Computed values

crystal & space group & case & functional & V/N [Å^3/atom] & experimental value \\
\hline
zinc-blende GeSn & - & ε_biax = -1.5% in the (001) plane & DFT-LDA & 27 & - \\
2H-NbTe2 & P63/mmc & - & vdW-DF-C09 & 27 & NbTe2 (C2/m): volume = 26.20 Å³/atom (diffraction) \\